Simulation summary

PET-MAD-S 1.6 (machine-learned potential) gives CoNiB2 in Amm2 a volume of 8 Å³/atom. PET-OMat-S (machine-learned potential) gives 3C-SiC in F-43m a volume of 10 Å³/atom. Measurements on it find a volume of 10.35 Å³/atom (diffraction). PET-MAD-S 1.6 (machine-learned potential) gives BaLu2Ti in P-6m2 a volume of 29 Å³/atom. PET-OMat-S+D3(BJ) (machine-learned potential) gives ordered Ga0.75Al0.25Te0.125Se0.875 in P3m1, no. 156 (under an applied pressure of 2 GPa) a volume of 24 Å³/atom. PET-OMAD-S (machine-learned potential) predicts that W3Ta2 in Fmmm, no. 69 has a volume of 16 Å³/atom. DFT-PBEsol gives CdMnPI in Cm (-1% biaxial strain in the (001) plane) a volume of 23 Å³/atom. PET-OMAD-S (machine-learned potential) gives niobium pentoxide in Pmmn, no. 59 a volume of 14 Å³/atom. In experiments on Nb2O5 (C2/c), the volume is 11.91 Å³/atom (diffraction). PET-OMat-S+D3(BJ) (machine-learned potential) gives lithium gallium selenide in Cm, no. 8 a volume of 23 Å³/atom. In the lab, LiGaSe2 (Pna21) shows a volume of 22.98 Å³/atom (diffraction).